Calculated properties

AM05 run on δ′-Ti2N finished: cell volume per atom = 12.3 Å³ per atom; vs experimental value: volume = 12.58 Å³/atom (diffraction)
HSE06+D3(BJ) run on H2AlCl5 (space group P1) finished: cell volume per atom = 23.4 Å³ per atom